First-principles data

Formula	Symmetry	Case	lab value	Theory	Remark	Result
cobalt disilicide (CoSi2)	-	(153) slab, unreconstructed fluorite lattice, miscut from (111), terraces capped by a whole Si-Co-Si triple layer, second most favourable edge in PBEsol with chemical potentials halfway between their limits, 5-coordinate Si as the most undercoordinated atom, bulk stoichiometry preserved	-	PBEsol	not checked against measurements	WF 4.98 eV
Rh(111) with 25% of its top-layer atoms replaced by Cr	-	-	-	RPBE	the program warned about an electronic state; the added element's arrangement is assumed	WF 4.77 eV
pentatitanium trisilicide (Ti5Si3)	P6_3/mcm, hexagonal	(10-10) slab, outer planes as cut: Ti2/Ti2/Ti2Si2/Ti2 at depths of 0.0/0.5/2.2/3.8 Å	Ti5Si3 (P63/mcm): work function 3.71 eV	r2SCAN+rVV10//rev-vdW-DF2	not checked against measurements	WF 4.00 eV
TiC	Fm-3m	(311) surface, 15.7 Å slab, cut between atomic planes 0.65 Å apart, with C outermost on one side and Ti on the other, reconstructed in a cell of 5.30 × 6.12 Å at 107°	-	r2SCAN	may depend on the slab's thickness; r2SCAN probably overstates the clean faces' magnetism	WF (on the side cut with C outermost) 3.99 eV; WF (on the side cut with Ti outermost) 3.27 eV
cobalt monosilicide (CoSi)	P2_13, cubic	(301) slab, outer planes as cut: Co/Co/Co/Si at depths of 0.0/0.1/0.3/0.6 Å	CoSi (P213): work function 4.87 eV (polycrystal)	rev-vdW-DF2	not checked against measurements	WF 4.63 eV
Ta(110) with 25% of its top-layer atoms replaced by Co	-	-	-	PBEsol	the added element's arrangement is assumed	WF 4.50 eV
ruthenium aluminide (RuAl)	Pm-3m, cubic	(3 2 -1) facet, miscut from (110), without reconstruction	-	PBEsol	not checked against measurements	WF 4.69 eV
niobium disilicide (NbSi2)	P6_422, hexagonal	(10-12) slab, outer planes as cut: Si/Si2/Si/NbSi at depths of 0.0/0.5/0.9/1.3 Å	NbSi2 (P6222): work function 4.19 eV (298 K)	r2SCAN+rVV10//rev-vdW-DF2	not checked against measurements	WF 5.03 eV
iridium monosilicide (IrSi)	Pnma, orthorhombic	(101) slab, outer planes as cut: Ir2/Ir2/Si/Si at depths of 0.0/1.7/1.9/2.5 Å, axes: 5.6 × 3.3 × 6.3 Å	IrSi (Pnma): work function 5.08 eV (photoemission in UHV)	r2SCAN+rVV10//rev-vdW-DF2	not checked against measurements	WF 4.74 eV
hafnium monosilicide (HfSi)	Pnma, orthorhombic	(100) slab, outer planes as cut: Si/Hf/Hf/Si at depths of 0.0/0.9/1.9/2.8 Å, axes: 6.9 × 3.8 × 5.2 Å	-	optB88-vdW//rev-vdW-DF2	not checked against measurements	WF 4.98 eV
nickel monoaluminide (NiAl)	Pm-3m, cubic	(110) slab	work function 4.81 eV (CsCl structure (B2), (110) face, photoemission low-energy cutoff)	optB88-vdW//rev-vdW-DF2	not checked against measurements	WF 4.90 eV
TiN	Fm-3m	(331) surface, unreconstructed, vicinal to N-ended (111), second lowest-energy edge termination in PBEsol at midway chemical potentials, whose least coordinated atom is N with 2 neighbours, with 0.33 more N atoms per period than the crystal and its terraces would have	TiN (Fm-3m): work function 4.6 eV	LDA on rescaled PBEsol geometries	not checked against measurements	WF 7.68 eV
ruthenium (Ru)	P6_3/mmc, hexagonal	(4-1-30) slab, unreconstructed stepped surface, (10-10) terraces with closely spaced top two planes, edge termination second lowest in PBEsol energy, with 5-fold coordinated Ru as its least coordinated atom	Ru (hcp, P63/mmc): work function 4.71 eV (298 K)	LDA on rescaled PBEsol geometries	not checked against measurements	WF 4.77 eV
NiSi2	-	(113) surface, fluorite structure, unreconstructed, terrace ending in a whole Si-Ni-Si layer, vicinal to (111), third lowest-energy edge termination in PBEsol at midway chemical potentials, whose least coordinated atom is Ni with 4 neighbours, with 1 fewer Si atom per period than the crystal and its terraces would have	-	RPBE on rescaled PBEsol geometries	not checked against measurements	WF 4.26 eV
Rh2Si	Pnma, orthorhombic	(001) slab, outer planes as cut: Si/Rh/Rh/Si at depths of 0.0/0.7/1.5/2.1 Å, axes: 5.5 × 3.9 × 7.4 Å	-	r2SCAN+rVV10//rev-vdW-DF2	not checked against measurements	WF 4.89 eV
Co(0001) with Ga in a quarter of its top layer	-	-	-	RPBE	the added element's arrangement is assumed	WF 4.53 eV
Mo(110) under 3% of biaxial compression	-	-	-	PBEsol	-	WF 4.84 eV
Ni2Si	Pnma	(110) surface, outer planes as cut: Ni/Si/Si/Ni at depths of 0.0/0.1/0.4/0.5 Å, axes: 5.0 × 3.7 × 7.0 Å	Ni2Si (Pnma): work function 4.94 eV	rev-vdW-DF2	not checked against measurements	WF 4.98 eV
Ag(111) under 3% of biaxial tension	-	-	-	PBEsol	-	WF 4.49 eV
copper dialuminide (CuAl2)	I4/mcm, tetragonal	(101) slab, outer planes as cut: Cu/Al/Al/Cu at depths of 0.0/0.3/1.5/1.9 Å, axes: 6.0 × 6.0 × 4.9 Å	-	RPBE//rev-vdW-DF2	not checked against measurements	WF 4.09 eV
Cl-modified Cu(100) (adatom coverage 0.25 ML)	-	-	-	RPBE	the added element's arrangement is assumed	WF 4.92 eV
tantalum trialuminide (Al3Ta)	I4/mmm, tetragonal	(101) slab, outer planes as cut: Ta/Al/Al/Al at depths of 0.0/0.9/1.8/2.6 Å, axes: 3.8 × 3.8 × 8.6 Å	Al3Ta (phase not stated): work function 3 eV (1500 K, approximate)	rev-vdW-DF2	not checked against measurements	WF 3.69 eV
TaSi2	P6422	(11-21) surface, outer planes as cut: TaSi2/Si/TaSi/Si at depths of 0.0/0.3/0.4/1.8 Å	TaSi2 (P6222): work function 4.71 eV (298 K)	optB88-vdW//rev-vdW-DF2	not checked against measurements	WF 4.51 eV
Pd2Si	P-62m	(10-10) surface, outer planes as cut: Si/Pd/Pd2Si/Pd at depths of 0.0/0.4/1.9/3.4 Å	Pd2Si (P-62m): work function 5.1 eV	rev-vdW-DF2	not checked against measurements	WF 4.79 eV
titanium disilicide (TiSi2)	Fddd, orthorhombic	(010) slab, outer planes as cut: Ti/Si/Si/Ti at depths of 0.0/0.7/1.4/2.1 Å, axes: 4.8 × 8.3 × 8.5 Å	TiSi2 (Fddd): work function 4 eV (approximate mid-value of reported values)	optB88-vdW//rev-vdW-DF2	not checked against measurements	WF 3.49 eV
adsorbate-free cubic-phase TaN(100) with structural distortion	-	-	-	r2SCAN on r2SCAN+rVV10 geometries	the thin slab distorts; the surface is metastable, as it has a lower form	WF 3.28 eV
molybdenum disilicide (MoSi2)	-	(310) slab, C11b structure, unreconstructed, vicinal to (110)	-	PBEsol	not checked against measurements	WF 4.60 eV
vanadium disilicide (VSi2)	P6_222, hexagonal	(10-12) slab, outer planes as cut: Si/Si2/Si/Si at depths of 0.0/0.4/0.9/1.2 Å	VSi2 (P6222): work function 3.2 eV (298 K)	RPBE//rev-vdW-DF2	not checked against measurements	WF 4.86 eV
tungsten(100)	-	-	-	RPBE	-	WF 4.17 eV
CuAl	C2/m	(310) surface, outer planes as cut: Cu/Al/Cu/Al at depths of 0.0/0.2/0.6/0.9 Å, axes: 12.1 × 4.1 × 6.9 Å	-	optB88-vdW//rev-vdW-DF2	not checked against measurements	WF 4.78 eV
Pt2Si	I4/mmm	(211) surface, outer planes as cut: Pt/Pt/Si/Pt at depths of 0.0/0.8/1.3/1.7 Å, axes: 4.0 × 4.0 × 6.0 Å	Pt2Si (I4/mmm): work function 5.6 eV	rev-vdW-DF2	not checked against measurements	WF 5.51 eV
tungsten disilicide (WSi2)	I4/mmm, tetragonal	(211) slab, outer planes as cut: Si/W/Si/Si at depths of 0.0/0.5/1.0/1.4 Å, axes: 3.2 × 3.2 × 7.9 Å	WSi2 (I4/mmm): work function 4.62 eV	rev-vdW-DF2	not checked against measurements	WF 4.78 eV